First-principles data

compound & symmetry & case & method & calculated energy band gap [eV] & experiment \\
\hline
orthorhombic Ga2SeTe2 & Imm2 & +3% equibiaxial strain in (001) & LC-ωPBE & 6.27 & unstrained Ga2SeTe2 (defect zincblende, vacancies without long-range order, F-43m): band gap 1.27 eV (optical transmission and reflectance) \\